Computed values

elemental barium-I by PBE+D3 → longitudinal acoustic velocity (vL) 2.13 km s⁻¹, shear-wave speed 1.27 km s⁻¹, Debye temperature θD 102 K [measured: longitudinal speed of sound 2080 m/s (bcc, 293 K), transverse speed of sound 1160 m/s (295 K), Debye temperature 110 K (bcc)]
Th3P4-type La₃Se₄ by LDA → longitudinal acoustic velocity (vL) 4.29 km s⁻¹, shear-wave speed 2.28 km s⁻¹, Debye temperature θD 260 K [measured: Debye temperature 195 K (calorimetric)]
CeNi₂Al₃ intermetallic (space group P6/mmm) by vdW-DF2 → longitudinal acoustic velocity (vL) 5.54 km s⁻¹, shear-wave speed 3.29 km s⁻¹, Debye temperature θD 420 K
Nb (space group Im-3m) by revTPSS → longitudinal acoustic velocity (vL) 5.10 km s⁻¹, shear-wave speed 1.97 km s⁻¹, Debye temperature θD 251 K [measured: longitudinal speed of sound 5068 m/s (293 K), transverse speed of sound 2.076 km/s (298 K, quasi-isotropic), Debye temperature 277 K (low-temperature limit)]
aluminium arsenide by r2SCAN+D3 → longitudinal acoustic velocity (vL) 6.08 km s⁻¹, shear-wave speed 3.47 km s⁻¹, Debye temperature θD 403 K [measured: longitudinal speed of sound 5.7 km/s (approximate, derived from GaAs/AlAs superlattice line frequencies with elastic model, along growth axis, Raman folded acoustic phonons), Debye temperature 417 K (sphalerite)]
sapphire (aluminum(III) oxide) by BEEF-vdW → longitudinal acoustic velocity (vL) 10.5 km s⁻¹, shear-wave speed 6.16 km s⁻¹, Debye temperature θD 982 K [measured: longitudinal speed of sound 11000 m/s (sapphire, average value), transverse speed of sound 6.37 km/s (at room temperature, by ultrasonic interferometry, on a polycrystal), Debye temperature 1000 K (sapphire, approximate value)]
Au (space group Fm-3m) by OFR2 → longitudinal acoustic velocity (vL) 3.17 km s⁻¹, shear-wave speed 1.01 km s⁻¹, Debye temperature θD 131 K [measured: longitudinal speed of sound 3240 m/s (293 K, hard-drawn), transverse speed of sound 1.2 km/s (approximate), Debye temperature 165 K (fcc)]
BaSn5 (space group P6/mmm) by AM05 → longitudinal acoustic velocity (vL) 3.06 km s⁻¹, shear-wave speed 1.63 km s⁻¹, Debye temperature θD 174 K [measured: Debye temperature 182 K (roughly, from the low-temperature heat capacity, on a single crystal)]
magnesium monoxide by GGA-PBE → longitudinal acoustic velocity (vL) 9.38 km s⁻¹, shear-wave speed 5.81 km s⁻¹, Debye temperature θD 892 K [measured: longitudinal speed of sound 9.67 km/s (rock salt, 300 K, Hill average of single-crystal constants, ultrasonic pulse), transverse speed of sound 6.04 km/s (rock salt, polycrystal), Debye temperature 945 K (300 K, from elastic constants)]
A15 Nb3Sn (space group Pm-3n) by rVV10 → longitudinal acoustic velocity (vL) 4.87 km s⁻¹, shear-wave speed 1.95 km s⁻¹, Debye temperature θD 244 K [measured: Debye temperature 233.7 K (A15, partly tetragonal below about 40 K, 0 K, calorimetric, relaxation calorimetry)]
α-Zr (space group P63/mmc) by vdW-DF3-opt2 → longitudinal acoustic velocity (vL) 4.62 km s⁻¹, shear-wave speed 2.21 km s⁻¹, Debye temperature θD 259 K [measured: longitudinal speed of sound 4.7 km/s, transverse speed of sound 2.3 km/s, Debye temperature 291 K (compiled low-temperature limit)]
galena (PbS) (space group Fm-3m) by BLYP → longitudinal acoustic velocity (vL) 3.48 km s⁻¹, shear-wave speed 2.01 km s⁻¹, Debye temperature θD 214 K [measured: longitudinal speed of sound 3.77 km/s (galena), transverse speed of sound 1910 m/s, or 1.91 km/s (NaCl type), Debye temperature 229 K (rock salt, 300 K)]